DFT results

Compound, Space group, Case, Theory, Remark, Result, expt.
C6H8B2Se4, P-1, -, r2SCAN+rVV10, -, calculated smallest direct gap 2.561 eV, -
Sc₂Hg₃Sb₄, No. 215, uniaxial strain ∥ [110]: +1.2%, DFT (PBEsol), -, calculated smallest direct gap 0.534 eV, -
C₂H₇N₃O₂, No. 2, pressure: 3 GPa, r2SCAN+D3(BJ), -, calculated smallest direct gap 3.881 eV, -
Cd₄GeSiO₈, No. 10, -, SOGGA11, -, calculated smallest direct gap 1.324 eV, -
Hf2TeOH2Br2, Pm, -, HSE06+D3, -, calculated smallest direct gap 2.011 eV; median energy of the optical transitions 6.574 eV, -
Cd₂Ge₃O₈, No. 12, -, LAK, -, calculated smallest direct gap 2.662 eV, -
SbSe₂, No. 12, under biaxial strain of +1% in the (001) plane, r2SCAN50, -, calculated smallest direct gap 3.405 eV, -
C₁₂H₄N₄S₃, No. 33, -, r2SCAN-L, -, calculated smallest direct gap 1.342 eV, -
cubic Ba2BiTaO6, Fm-3m, at 2.5 GPa, N12-SX, -, calculated smallest direct gap 3.858 eV, "Ba2BiTaO6 (R-3): band gap 3.2 eV (film, 40 nm, optical absorption)"
HfS₃, No. 11, "+3% [100] uniaxial strain, lateral dimensions fixed", SCAN0, -, calculated smallest direct gap 2.872 eV, "HfS3 (monoclinic ZrSe3-type, P21/m): smallest direct gap 2.3 eV (nanostructure, UV-vis-NIR absorption)"
Rb₃KIn₄As₄H₄, No. 160, -, HSE06 hybrid DFT, -, calculated smallest direct gap 1.514 eV, -
PbCdF₄, No. 123, -, mBEEF, -, calculated smallest direct gap 4.253 eV, -
KTlCdZrS₄, No. 23, -, TASK, -, calculated smallest direct gap 3.542 eV, -
RbMoO₃Cl, No. 11, in the RbUO₃Cl lattice, HSE06 hybrid DFT, -, calculated smallest direct gap 2.431 eV, -
HP1-SiS₂, -, uniaxial strain ∥ [001]: -1.2%, HSE06+D3, -, "calculated smallest direct gap 4.527 eV; hole mass (harmonic mean over directions) 1.482 m_e; energy relative to the unstrained cell 0.620 meV/atom; uniaxial stress, positive in tension -0.637 GPa", -
IF5, Cmc21, at 4 GPa, evGW0@PBEsol, -, calculated smallest direct gap 8.251 eV, -
Pb₃SnSeTe₂S, No. 25, under biaxial strain of +1.6% in the (001) plane, M08-HX, doubtful, calculated smallest direct gap 2.512 eV, -
wurtzite InSb, P63mc, -, HSE12s, -, calculated smallest direct gap 0.339 eV, "InSb (zincblende, F-43m): band gap 0.17 eV (300 K)"
Br, No. 217, -, HSE06+D3, -, calculated smallest direct gap 2.414 eV; hole mass (harmonic mean over directions) 2.097 m_e, -
C₃H₁₂AlN, No. 160, under biaxial strain of +2.4% in the (11-20) plane, DD-r2SCANH, -, calculated smallest direct gap 9.073 eV, -
Cs₂AgBiBr₆, No. 225, pressure: 4.5 GPa, r2SCAN+D3(BJ), -, calculated smallest direct gap 2.688 eV, "Cs2AgBiBr6 (Fm-3m): smallest direct gap 2.5 eV (film, optical absorption)"
C6H16O14, P-1, -, HISS, -, calculated smallest direct gap 8.041 eV; hole mass (harmonic mean over directions) 1.659 m_e, -
C₅H₅BrNO₄Re, No. 2, pressure: 3 GPa, CAM-B3LYP, -, calculated smallest direct gap 7.102 eV, -
TlTaF₈, No. 38, -, HSE06 hybrid DFT, -, calculated smallest direct gap 4.149 eV; median energy of the optical transitions 12.56 eV, -
C₈H₆BrN₃O₂, No. 2, under biaxial strain of +2.4% in the (001) plane, DD-r2SCANH, -, calculated smallest direct gap 5.572 eV, -
BaAg₂GeSe₃S, No. 8, under biaxial strain of -0.75% in the (010) plane, optB88-vdW, doubtful: the gap is so narrow that the bands may be crossed or inverted, calculated smallest direct gap 0.768 eV, -
C₂H₆N₁₀O₂, No. 2, pressure: 3 GPa, DD-r2SCANH, -, calculated smallest direct gap 5.980 eV, -
beta-GaS, -, -, optB88-vdW, -, calculated smallest direct gap 1.724 eV, smallest direct gap 2.92 eV (modulated reflectance at room temperature)
3R-GaSe, -, pressure: 1.5 GPa, DD-r2SCANH, -, calculated smallest direct gap 2.004 eV, GaSe (R3m) at ambient pressure: band gap 2.1 eV (Photoluminescence)
KLu2NbO6, P21/c, -, HSE06 hybrid DFT, -, calculated smallest direct gap 5.008 eV, -
Li₂TlICl₂, No. 121, -, AM05, -, calculated smallest direct gap 3.271 eV, -
Sn₄Se₃SC₄N₄F₄, No. 6, "(001)-plane biaxial strain: +1.5%, cell clamped out of plane", GW (G₀W₀@PBEsol), -, calculated smallest direct gap 4.284 eV, -